Simulation summary

[GGA-PBE] Ga1 In1 O3 (P1): lattice constant a = 3.226 angstrom, lattice parameter b = 6.446 angstrom, c lattice constant = 6.468 angstrom
[r²SCAN] In1 N3 Y2 (P3̄m1): lattice constant a = 3.436 angstrom, c lattice constant = 8.193 angstrom
[GGA-PBEsol] Cd2MgS3 (P3m1), Cl substituting for S (next to 1 Cd and 3 Mg), 1 in 12: lattice constant a = 4.125 angstrom, c lattice constant = 10.05 angstrom, doped-site bond distance d_avg, averaged over the 4 nearest neighbours = 2.712 angstrom, volume change per atom = 2.742 %
[GGA-PBEsol] ordered K₁.₅Li₁.₅P₀.₅As₀.₅ (R3m), tellurium-for-arsenic substitution (Te_As), 1 in 4: lattice constant a = 5.912 angstrom, c lattice constant = 21.80 angstrom, doped-site bond distance d_avg, averaged over the 3 nearest neighbours = 2.644 angstrom, volume change per atom = 2.449 %
[GGA-PBE] AuAlSb4O12 (P2/m): lattice constant a = 4.571 angstrom, lattice parameter b = 9.342 angstrom, c lattice constant = 5.247 angstrom
[r²SCAN] N8 Ti7 W1 (P3̄m1): lattice constant a = 5.895 angstrom, c lattice constant = 5.258 angstrom
[PBE+D3(BJ)] I1 Sb1 Se1 (Pnma): lattice constant a = 8.618 angstrom, lattice parameter b = 4.112 angstrom, c lattice constant = 10.41 angstrom; vs experiment: a = 8.708, b = 4.131, c = 10.422 Å (on the paper's own axes)
[GGA-PBEsol] CuPt-ordered In₀.₅Al₀.₅P (R3m): lattice constant a = 4.009 angstrom, c lattice constant = 19.65 angstrom
[GGA-PBE] Ti3NbSi8 (Cm): lattice constant a = 7.100 angstrom, lattice parameter b = 7.197 angstrom, c lattice constant = 7.048 angstrom
[GGA-PBEsol] diamond cubic Si (Fd3̄m), aluminum substitutional (Al_Si), 6.25% Al: lattice constant a = 5.470 angstrom, doped-site bond distance d_avg, averaged over the 4 nearest neighbours = 2.412 angstrom, volume change per atom = 1.661 %
[rev-vdW-DF2] Pt1 S1 Se3 Sn1 (Pm): lattice constant a = 6.519 angstrom, lattice parameter b = 3.782 angstrom, c lattice constant = 11.08 angstrom, ρ_calc = 7.088 g/cc, average nearest-neighbor distance = 2.519 angstrom, β (conventional cell) = 91.18 deg
[GGA-PBEsol] wurtzite ZnSe: lattice constant a = 3.982 angstrom, c lattice constant = 6.542 angstrom; vs experiment: a = 3.996 Å (wurtzite, 298 K, metastable phase)